Computed values

PBE predicts that Ni6SiSe2 (space group I4mm) has a volume of 13.4 Å³ per atom. SevenNet-0 (machine-learned potential) gives InAlAsSb (space group Pm, #6) a volume of 29.7 Å³ per atom. PBE+U gives KCr2Mn6O16 (space group P-1) a volume of 11.7 Å³ per atom. PBE+D3(BJ) predicts that SnGe<sub>2</sub>Si<sub>3</sub>N<sub>8</sub> (space group Pm, #6) (ε_[001] = +2%, uniaxial) has a volume of 12.1 Å³ per atom. PBE predicts that B1 hafnium nitride has a volume of 11.7 Å³ per atom. In the lab, it shows a volume of 11.53 Å³/atom (diffraction). PET-MAD-S 1.6 (machine-learned potential) gives TiGeN<sub>2</sub>O (space group Cm, #8) a volume of 14.2 Å³ per atom. r2SCAN+rVV10 gives LiSbO<sub>2</sub> (space group P3m1, #156) (under an applied pressure of 2 GPa) (remark: doubtful: it relaxed to a cell whose proportions differ from the given one's by over 8%) a volume of 14.9 Å³ per atom. MACE-MPA-0 (machine-learned potential) predicts that LuGa2AlO6 (space group R3) has a volume of 10.4 Å³ per atom. PBE gives TaBiSb<sub>2</sub>O<sub>10</sub> (space group Pm, #6) a volume of 15.0 Å³ per atom. PBE predicts that rhombohedral BaTiO3 (space group R3m) has a volume of 13.5 Å³ per atom. As measured, it has a volume of 12.85 Å³/atom (diffraction). PBE predicts that hcp copper has a volume of 12.1 Å³ per atom. In experiments on Cu (Fm-3m), the volume is 11.50 Å³/atom (diffraction). PBE predicts that HfZrSiO<sub>6</sub> (space group P3m1, #156) has a volume of 10.1 Å³ per atom. PBEsol gives isoferroplatinum (FePt<sub>3</sub>) (remark: not the ground state) a volume of 14.3 Å³ per atom. Experimentally, it has a volume of 14.42 Å³/atom (diffraction). PET-OMat-S+D3(BJ) (machine-learned potential) predicts that BeBrCl (space group Ima2, #46) (ε_[001] = +2%, uniaxial) has a volume of 24.6 Å³ per atom. SevenNet-l3i5 (machine-learned potential) predicts that rosiaite-type lead metaantimonate (under an applied pressure of 1.5 GPa) has a volume of 15.0 Å³ per atom. Measurements on PbSb2O6 (P-31m) at ambient pressure find a volume of 14.54 Å³/atom (diffraction). PBE gives NaAgTe (space group P4/nmm) a volume of 26.2 Å³ per atom.